Calculations on cubic Cs2NaAlCl6 (space group Fm-3m, No. 225) (biaxially strained by -3% in the (001) plane, cell otherwise fixed) with PBE0@PBE yield a calculated smallest direct gap of 6.480 eV.

With PBE+SOC, we obtain for GaAlN2 (space group P3m1) (+2% biaxial strain in the (0001) plane) a calculated band gap of 2.69 eV.

With DFT-PBE, we obtain for tetragonal ScCu2 (space group I4/mmm, No. 139) a density of states within about 0.2 eV of the Fermi level of 0.390 states/eV per atom, a mean Fermi velocity of 4.992 10⁵ m/s, a Drude plasma energy (mean over directions) of 4.587 eV, a Drude plasma energy (in the basal plane) of 4.778 eV, a Drude plasma energy (along c) of 4.179 eV and a resistivity times mean free path, ρλ (mean over directions) of 13.68 10⁻¹⁶ Ω m².

Calculations on a sheet of WMoS4 with PET-MAD-S 1.6+D3(BJ) (machine-learned potential) yield a mean in-plane Young's modulus of the sheet of 132.4 N/m.

With DFT-r2SCAN, we obtain for AuCu3-type YSn3 (uniaxial strain ε = -2.4% along [111]) (remark: doubtful) a density of states within about 0.2 eV of the Fermi level of 0.463 states/eV per atom.

With DFT-PBE, we obtain for tetragonal ZrIn8 (space group I4/mmm, No. 139) a density of states within about 0.2 eV of the Fermi level of 0.723 states/eV per atom.

Calculations on tetragonal SrTiO3 (space group I4/mcm) with DFT-HSE06 yield a calculated band gap of 3.37 eV. Experiment gives it a band gap of 3.26 eV (perovskite, single crystal, 3 K, optical absorption).

Calculations on trigonal NbSn2S6 (space group P-3m1, No. 164) (at 6 GPa) with rVV10 yield a volume of 20.0 Å³ per atom.

Calculations on hexagonal ZrReS4 (space group P-6m2, No. 187) with SCAN yield a density of states within about 0.2 eV of the Fermi level of 0.476 states/eV per atom.

With HSEsol, we obtain for a freestanding sheet of HfSSe an electron affinity of 5.06 eV.

Calculations on zinc-blende GaAs (space group F-43m) (-1% uniaxial strain along [111]) with vdW-DF-cx yield an energy relative to the unstrained cell of 0.894 meV/atom and a uniaxial stress, positive in tension of -1.178 GPa.

With DFT-PBEsol, we obtain for hexagonal Cu2ScAlO4 (space group P-6m2, No. 187) (biaxial ε_∥ = -1.5%, (11-20) plane) (remark: doubtful) an electron effective mass of 0.68 electron masses.

With DFT (LDA), we obtain for trigonal ordered W0.5Mo0.5N (space group P3m1, No. 156) (biaxial ε_∥ = -0.8%, (0001) plane) a density of states within about 0.2 eV of the Fermi level of 0.356 states/eV per atom.

With DFT-PBE, we obtain for RbKBrI (space group P4/mmm) (+3.6% biaxial strain in the (001) plane, other dimensions held) a hole mass (harmonic mean over directions) of 1.443 m_e, an energy relative to the unstrained cell of 9.176 meV/atom and a mean in-plane stress, positive in tension of 0.828 GPa.

With LDA (VWN), we obtain for trigonal Mo2SSe2Te (space group P3m1, No. 156) a calculated band gap of 0.30 eV.

Calculations on fluorite PrO2 (space group Fm-3m, No. 225) with PBEsol+U yield a volume of 13.4 Å³ per atom. In the lab, PrO2 (Fm-3m) shows a volume of 13.08 Å³/atom (diffraction).

With PBE+D3(BJ), we obtain for CuAu-type In0.5Ga0.5As (remark: doubtful: it includes the strain energy of another functional's geometry) an energy relative to the Cm structure of -6.22 meV/atom.

Calculations on rhombohedral KAgBrI (space group R3m, No. 160) with MACE-MPA-0 (machine-learned potential) yield a volume of 33.8 Å³ per atom.

Calculations on diamond-cubic Ge with DFT-r2SCAN yield a density of 5.275 g/cm³, a mean distance to the nearest neighbour of 2.458 Å, a lattice constant a of 5.677 Å and a mean distance from the Ge site to its 4 nearest neighbours of 2.458 Å. When Ge (Fd-3m) is measured, the density is 5.3267 g/cm³ (diamond, 300 K) and a = 5.62 Å (diamond structure).

With DFT-PBE, we obtain for hexagonal TaC (space group P63/mmc, No. 194) a formation energy of -0.31 eV per atom. Experimentally, TaC (Fm-3m) has a formation enthalpy of -35 kcal/mol, or -0.759 eV/atom (298 K).

Calculations on tetragonal MnCoAs (space group P4/nmm, No. 129) (biaxial ε_∥ = +1%, (001) plane) with DFT-PBEsol yield a magnetic moment of 1.05 μB per atom.

Calculations on rhombohedral ordered Mg0.2Zn0.8O (space group R3m, No. 160) (biaxial ε_∥ = +4.5%, (0001) plane) with DFT-PBE yield a volume of 13.1 Å³ per atom.

Calculations on tetragonal RuAl2 (space group I4/mmm, No. 139) (biaxial ε_∥ = -1%, (001) plane) with MACE-MPA-0 (machine-learned potential) (remark: without LO-TO splitting) yield a highest zone-center phonon of 425 cm⁻¹.

With DFT-PBE, we obtain for orthorhombic SnS (space group Pnma, No. 62) a calculated smallest direct gap of 0.817 eV. As measured, SnS (Pnma) has a smallest direct gap of 1.3 eV (alpha-SnS, orthorhombic Pnma, single crystal, 300 K, spectroscopic ellipsometry).